Simulation summary

Cs₂Ag₂TiS₄ (space group P4₂/mcm, no. 132) by rev-vdW-DF2 → atomic volume 27.3 Å³/atom; vs lab value: volume = 27.35 Å³/atom (153 K, diffraction)
YbCl₂ (space group Pbca, no. 61) by PBEsol → atomic volume 23.8 Å³/atom; vs lab value: volume = 25.61 Å³/atom (diffraction)
Fe2P-type Pt₂Ge by MS2 → formation energy -0.39 eV/atom
rock-salt CaTe (space group Fm-3m, no. 225) by optB88-vdW → a-axis lattice constant 6.356 angstrom; vs lab value: a = 6.356 Å (NaCl type, 298 K)
CsGeB3O7 (space group Pna21) by r2SCANh → calculated Eg 6.51 eV; vs lab value: band gap = 5.76 eV
Sc₅Ge₃ (space group P6₃/mcm, no. 193) by SCAN → formation energy -0.91 eV/atom
CsGdZnTe₃ (space group Cmcm, no. 63) by AM05 (remark: in its own antiferromagnetic order) → net magnetic moment μ 0.00 Bohr magnetons per atom
α-BeO by HSE06 (remark: of the electrons alone, at long wavelengths) → refractive index (RI) 1.71, optical anisotropy Δn 0.0157; vs lab value: refractive index = 1.72 (hexagonal, at 589 nm), size of the birefringence = 0.014 (single crystal)
Co₂FeGa (space group Fm-3m, no. 225) by BEEF-vdW → net magnetic moment μ 1.26 Bohr magnetons per atom; vs lab value: saturation moment per atom = 1.29 μB
tetragonal CsPb2Br5 (space group I4/mcm) by PBEsol → polycrystalline shear modulus G 9.48 GPa, orientation-averaged Young's modulus 23.6 GPa, ν (polycrystalline) 0.246, elastic stiffness c11 36.7 GPa, elastic stiffness c12 20.0 GPa, elastic stiffness c13 8.2 GPa
alpha-Sm (space group R-3m, no. 166) by revPBE (remark: 4f moments left out) → net magnetic moment μ 0.00 Bohr magnetons per atom
CsCdAuS₂ (space group Cmme, no. 67) by r2SCAN → atomic volume 28.8 Å³/atom; vs lab value: volume = 27.93 Å³/atom (diffraction)